{"formula": "Sc4S", "sg": "Cmce, #64", "xc": "DFT-PBEsol", "volume [Å³/atom]": 22.2}
{"formula": "Mn2FeZn3", "sg": "P4/mmm, #123", "xc": "DFT-PBEsol", "remark": "not the ground state", "density [g/cm³]": 8.005, "mean distance to the nearest neighbour [Å]": 2.588, "lattice constant a [Å]": 2.628, "lattice constant c [Å]": 21.74, "mean distance from the Zn site to its 14 nearest neighbours [Å]": 2.751}
{"formula": "K3SbO4", "sg": "P-43n, #218", "case": "-1.5% (001) biaxial strain", "xc": "BLYP+D3", "electron effective mass [m_e]": 0.49}
{"formula": "Ge2S3H2", "sg": "R-3, #148", "case": "-0.75% (0001) biaxial strain", "xc": "MN12-SX", "calculated smallest direct gap [eV]": 3.291}
{"formula": "In4Ga3P3As4", "sg": "R3m", "case": "at 6 GPa", "xc": "DFT-HSE06", "volume [Å³/atom]": 23.1}
{"formula": "PdS", "sg": "P6_3/mmc, #194", "case": "+1% (0001) biaxial strain", "experimental value": "unstrained PdS (P42/m): volume = 17.07 Å³/atom (diffraction)", "xc": "DFT (LDA)", "volume [Å³/atom]": 15.6}
{"formula": "TaCo3", "sg": "P6_3/mmc, #194", "experimental value": "TaCo3 (α, Cu3Au type, Pm-3m): density = 12.25 g/cm³ (X-ray density, metastable phase, X-ray diffraction)", "xc": "DFT-r2SCAN", "lattice constant a [Å]": 5.114, "lattice constant c [Å]": 4.115, "density [g/cm³]": 12.74, "mean distance to the nearest neighbour [Å]": 2.456}
{"formula": "ordered ReTiS1.5Te2.5", "sg": "P3m1, #156", "xc": "HSE12s+SOC", "density of states within about 0.4 eV of the Fermi level [states/eV per atom]": 0.394}
{"formula": "Cu2AgInTiSe4", "sg": "P-42m, #111", "xc": "DSH", "calculated band gap [eV]": 2.28}
{"formula": "La2Ni3MnSi4", "sg": "P-4m2", "xc": "DFT-PBEsol", "transverse speed of sound in a polycrystal [km/s]": 3.184, "elastic Debye temperature [K]": 419.1}
{"formula": "LaMoO4", "sg": "I41/amd", "xc": "PBEsol+DMFT", "largest lasting moment of a d shell in the paramagnet [μB]": 0.824, "largest instantaneous moment of a d shell [μB]": 1.633}
{"formula": "Ti2Co3Ni2Al3", "sg": "P4mm", "xc": "DFT-PBEsol", "volume [Å³/atom]": 12.0}
{"formula": "LaY2Co4Ga2", "sg": "C2/m", "xc": "TASK", "remark": "doubtful: the average over energy may be far from the value at the Fermi level itself, and can even change the other way", "density of states within about 0.2 eV of the Fermi level [states/eV per atom]": 0.577}
{"formula": "Y4CNS2", "sg": "P2/m, #10", "case": "-0.8% (001) biaxial strain", "xc": "DFT-HSE06", "density of states within about 0.2 eV of the Fermi level [states/eV per atom]": 0.192, "energy relative to the unstrained cell [meV/atom]": 1.912, "mean in-plane stress, positive in tension [GPa]": -2.087}
{"formula": "ordered SrHf0.5Zr0.5P2", "sg": "P2/m, #10", "case": "P2/m chemical order, 46% hetero-pairs", "xc": "DFT-r2SCAN", "density of states within about 0.4 eV of the Fermi level [states/eV per atom]": 0.118}
{"formula": "Fe3As", "sg": "P6_3/mmc, #194", "xc": "MACE-MPA-0 (machine-learned potential)", "lowest optical phonon at the zone centre (negative if imaginary) [cm⁻¹]": 31.02}